Calculated properties

1. MgNi2Sn in Fm-3m, cubic: DFT (LDA) density of states N(E) averaged over approximately E_F ± 0.2 eV 0.483 states/eV per atom, average Fermi velocity 6.632 10⁵ m/s, G_VRH 59.19 GPa, VRH Young's modulus 156.4 GPa, elastic tensor component C11 182.5 GPa, elastic tensor component C12 126.9 GPa
2. TaMoCSi in R3m, rhombohedral: DFT (r2SCAN) density of states N(E) averaged over approximately E_F ± 0.2 eV 0.771 states/eV per atom, average Fermi velocity 3.934 10⁵ m/s
3. Ni3In2Sb2 in C2/m, monoclinic, sheared by +4.5% between the [100] and [010] axes: DFT-PBE density of states N(E) averaged over approximately E_F ± 0.2 eV 0.490 states/eV per atom, strain-induced change in total energy 3.449 meV per atom, shear stress 1.368 GPa
4. VMoN2 in P4/mmm: DFT-PBEsol density of states N(E) averaged over approximately E_F ± 0.2 eV 0.812 states/eV per atom, average Fermi velocity 3.937 10⁵ m/s, spin polarization near E_F 9.29 %, highest spin magnetic moment among all atomic sites 0.251 μB
5. A15 Mo3Ge: AM05 density of states N(E) averaged over approximately E_F ± 0.2 eV 0.517 states/eV per atom
6. CuBi in R-3m, rhombohedral: DFT (r2SCAN) density of states N(E) averaged over approximately E_F ± 0.2 eV 0.453 states/eV per atom, average Fermi velocity 12.22 10⁵ m/s
7. rammelsbergite (nickel diarsenide) in Pnnm, orthorhombic: LAK density of states N(E) averaged over approximately E_F ± 0.2 eV 0.365 states/eV per atom
8. C49 titanium disilicide: DFT (LDA) density of states N(E) averaged over approximately E_F ± 0.2 eV 0.267 states/eV per atom
9. PtAu in P-6m2, hexagonal: DFT-PBEsol density of states N(E) averaged over approximately E_F ± 0.2 eV 0.518 states/eV per atom, average Fermi velocity 7.126 10⁵ m/s
10. MnP-type tungsten phosphide: r²SCAN+SOC density of states N(E) averaged over approximately E_F ± 0.2 eV 0.382 states/eV per atom
11. LaFeO3 (lanthanum orthoferrite) in Pm-3m, cubic: DFT (r2SCAN) density of states N(E) averaged over approximately E_F ± 0.2 eV 0.328 states/eV per atom, spin polarization near E_F -41.79 %, highest spin magnetic moment among all atomic sites 3.349 μB [measured: LaFeO3 (Pnma): ordered moment 4.4 μB (for Fe, at 110 K, by neutron diffraction, on a polycrystal)]
12. Au3Zn3Ga2 in Amm2, orthorhombic: rev-vdW-DF2 (remark: doubtful) density of states N(E) averaged over approximately E_F ± 0.2 eV 0.211 states/eV per atom
13. PbGe7 in P3m1, trigonal, uniaxially strained by +2.4% along [1-100]: DFT (r2SCAN) density of states N(E) averaged over approximately E_F ± 0.2 eV 0.115 states/eV per atom
14. BaSrCd4Si4 in Cm, +3% biaxial strain in the (001) plane, other dimensions held: PBE+D3 (remark: doubtful) density of states N(E) averaged over approximately E_F ± 0.2 eV 0.311 states/eV per atom
15. Fe3Co in Cmmm, -3% uniaxial strain along [010]: DFT-PBE density of states N(E) averaged over approximately E_F ± 0.2 eV 0.750 states/eV per atom, average Fermi velocity 3.546 10⁵ m/s, spin polarization near E_F -15.10 %, highest spin magnetic moment among all atomic sites 2.480 μB, uniaxial stress (+ tensile, − compressive) -7.105 GPa
16. Fe6PtAu in P4/mmm, tetragonal, uniaxially strained by +1.5% along [110]: DFT-PBEsol density of states N(E) averaged over approximately E_F ± 0.2 eV 1.005 states/eV per atom, spin polarization near E_F -61.60 %, highest spin magnetic moment among all atomic sites 2.662 μB, strain-induced change in total energy 1.528 meV per atom, uniaxial stress (+ tensile, − compressive) 2.348 GPa